- rhombohedral Al4GaN2P3 (R3m): BEEF-vdW volume 16.8 Å³ per atom
- monoclinic ordered Sn0.5Ge0.5S0.5Se1.5 (P21/m): MACE-MPA-0+D3(BJ) (machine-learned potential) volume 23.0 Å³ per atom
- NaCa3Ta4N8 (R-3m), -0.75% uniaxial strain along [11-20]: PET-OMat-S (machine-learned potential) volume 12.1 Å³ per atom
- hexagonal Ti3Hf3Ge2Si (P-62m): BEEF-vdW volume 17.6 Å³ per atom
- monoclinic Zn2Hg4CdBeTe8 (Cm): r2SCAN meta-GGA volume 32.0 Å³ per atom
- CsCl-type GaRh: rev-vdW-DF2 volume 13.7 Å³ per atom; vs lab value: volume = 13.55 Å³/atom (diffraction)
- hexagonal neptunium tribromide (P63/m): r2SCAN meta-GGA volume 30.5 Å³ per atom; vs lab value: volume = 29.73 Å³/atom (diffraction)
- ReTe2 (P63/mmc): vdW-DF-cx volume 25.8 Å³ per atom